First-principles data

Calculations on AgIn in No. 166 with r2SCAN+rVV10 yield a volume per atom of 20 Å³/atom.
With SevenNet-0 (machine-learned potential), we obtain for WCrGe2Si2 in Amm2 (+1% biaxial strain in the (001) plane) a volume per atom of 14 Å³/atom.
With rev-vdW-DF2, we obtain for PbHgS2 in No. 187 a volume per atom of 33 Å³/atom.
Calculations on CoNi2Al3 in P4/mmm (+1% biaxial strain in the (001) plane) with LDA yield a magnetic moment per atom of 0.0 Bohr magnetons per atom.
With r²SCAN, we obtain for rubidium iodide in No. 225 (lattice parameters set to RbBr values) an ε_∞ (isotropic average) of 2.959, a polarization-averaged long-wavelength refractive index of 1.720 and a Δn (n_e − n_o) of 0.000. As measured, unstrained RbI (Fm-3m) has a refractive index of 1.647 (single crystal, at 589 nm, 298 K). As measured, unstrained RbI (NaCl type, Fm-3m) has an electronic permittivity of 2.63.
With r²SCAN, we obtain for MoSn2 in No. 180 a B_0 of 136 GPa.
With GGA-PBEsol, we obtain for K2TaNbO6 in No. 123 (biaxial ε_∥ = +0.5%, (110) plane) a volume per atom of 13 Å³/atom.
With PBE+D3(BJ), we obtain for Re2WMoTe8 in Pm a D(E) averaged from about 0.4 eV below to about 0.4 eV above E_F of 0.400 states/eV per atom.
With GLLB-SC, we obtain for Y2TaNbO8 in No. 3 (8 GPa) (remark: doubtful: the k-points may have missed a band edge, or a crossing of bands) an electron effective mass of 4.59 m_0.
Calculations on α-cristobalite-like carbon dioxide with GGA-PBEsol yield a lowest optical phonon frequency at Γ (imaginary shown as negative) of 159.2 cm-1 and an ε_∞ (isotropic average) of 3.309.
With CHGNet 0.3.0 (machine-learned potential), we obtain for Al5GaAs4Sb2 in No. 1 a volume per atom of 25 Å³/atom.
With GGA-PBE, we obtain for SnSiGe2 in No. 122 (-1% uniaxial strain parallel to [001]) a unit cell dimension a of 5.924 Å, a unit cell dimension c of 11.60 Å, a density of 4.765 g cm⁻³, an average distance from each atom to its closest neighbor of 2.495 Å, a smallest first-neighbour distance of germanium of 2.438 Å and a distance from germanium to the furthest atom in its first coordination sphere of 2.667 Å.
With GGA-PBEsol, we obtain for wurtzite copper(I) chloride in No. 186 (biaxial ε_∥ = -3%, (0001) plane) (remark: without LO-TO splitting) a top zone-centre optical mode of 291 cm-1. Experimentally, unstrained CuCl (F-43m) has a highest zone-centre phonon of 173 cm⁻¹ (single crystal, 80 K, Raman).
Calculations on LaCd4 in No. 139 with GGA-PBEsol yield a computed band-gap energy of 0.0 eV.
With GGA-PBE, we obtain for WZr2SnS8 in No. 12 a formation energy from the elements of -0.9 eV atom⁻¹.
With GGA-PBE, we obtain for ZrSn3S7Te in No. 160 (lattice parameters set to TiSn3S7Te values) an average distance from each atom to its closest neighbor of 2.612 Å and an average distance from the Zr site to its 6 nearest neighbors of 2.577 Å.
With GGA-PBEsol, we obtain for CePd2Ga2 in No. 129 a magnetic moment per atom of 0.1 Bohr magnetons per atom.
With PET-OMAD-S (machine-learned potential), we obtain for PtPd2NiGe4 in No. 6 (biaxial ε_∥ = -4.5%, (001) plane) a volume per atom of 15 Å³/atom.
Calculations on NbWMo2S8 in No. 8 with PBE+D3(BJ) yield a volume per atom of 18 Å³/atom.
With r²SCAN, we obtain for LiOsCa2O6 in No. 225 a volume per atom of 11 Å³/atom.
Calculations on AlBSb2 in No. 38 with PBE+D3(BJ) yield a D(E) averaged from about 0.4 eV below to about 0.4 eV above E_F of 0.384 states/eV per atom.
Calculations on TaNbP2 in No. 156 with GGA-PBE yield a formation energy from the elements of -0.2 eV atom⁻¹.
Calculations on cubic zinc blende aluminum nitride (lattice parameters set to GaN values) with GGA-PBEsol yield an electron effective mass of 0.38 m_0.
With GGA-PBEsol, we obtain for SiSn in Fm-3m a D(E) averaged from about 0.2 eV below to about 0.2 eV above E_F of 0.532 states/eV per atom and an average electron speed at the Fermi level of 13.00 10⁵ m/s.